DFT results

At the DFT (PBE) level, Mn₃Co₅ (No. 229) shows a formation energy from the elements of 0.00 eV per atom.
According to DFT (PBEsol), a sheet of SnGeS2Se2 has a calculated energy band gap of 0.22 eV.
At the r2SCAN meta-GGA level, Y₂VPO₈ (No. 119) (-2% biaxial strain in the (001) plane) shows an a of 6.886 Å, a length of lattice vector c of 6.233 Å, a theoretical density of 4.357 g/cm³, a mean nearest-neighbour (NN) spacing of 1.726 Å, a min. P–1NN distance of 1.541 Å and a largest P–ligand distance in the first coordination shell of 1.541 Å.
At the DFT (PBEsol) level, potassium hexafluoroarsenate (KAsF₆) (No. 148) (remark: without LO-TO splitting) shows a highest optical phonon frequency at Γ of 664 1/cm. When KAsF6 (R-3) is measured, the highest zone-centre phonon is 703 cm⁻¹ (powder, infrared absorption).
At the r2SCAN meta-GGA level, BaAl2HfO6 (R32) (remark: doubtful: it includes the strain energy of another functional's geometry) shows a formation energy from the elements of -3.17 eV per atom.
According to DFT-LDA, ZrSnHf₂Si₂O₁₂ (No. 5) (-3% uniaxial strain along [010]) has a strain energy of 2.232 meV/atom and a uniaxial stress (+ tensile, − compressive) of -1.109 GPa.
At the r2SCAN meta-GGA level, Mg₂ZnO₃ (No. 164) (+1.6% uniaxial strain along [0001]) (remark: without LO-TO splitting) shows a highest optical phonon frequency at Γ of 629 1/cm.
According to PBE+D3(BJ), CaCdBr₄ (No. 10) (-3% uniaxial strain along [001]) has a lowest optical-branch frequency at the BZ center (negative for an imaginary mode) of 49.66 1/cm and an average electronic part of the relative permittivity of 3.721.
At the r2SCAN meta-GGA level, strontium stannate (SrSnO₃) (No. 74) (remark: doubtful) shows an atomic volume of 13.3 Å³/atom. In the lab, SrSnO3 (Pnma) shows a volume of 13.07 Å³/atom (diffraction).
According to DFT (PBEsol), a sheet of ReTe2 (remark: without LO-TO splitting) has a highest optical phonon frequency at Γ of 230 1/cm.
At the rigid-ion Morse (force field) level, BaSr₂Ti₃O₉ (No. 164) shows an isotropic shear modulus μ (Hill approximation) of 92.46 GPa, a Young's modulus (Voigt–Reuss–Hill average) of 234.0 GPa, a C11 of 313.5 GPa, a C12 of 104.8 GPa, a C13 of 81.66 GPa and a C33 of 335.0 GPa.
According to revTPSS, CaPbPt₃O₈ (No. 160) (remark: doubtful: it includes the strain energy of another functional's geometry) has a formation energy from the elements of -0.98 eV per atom.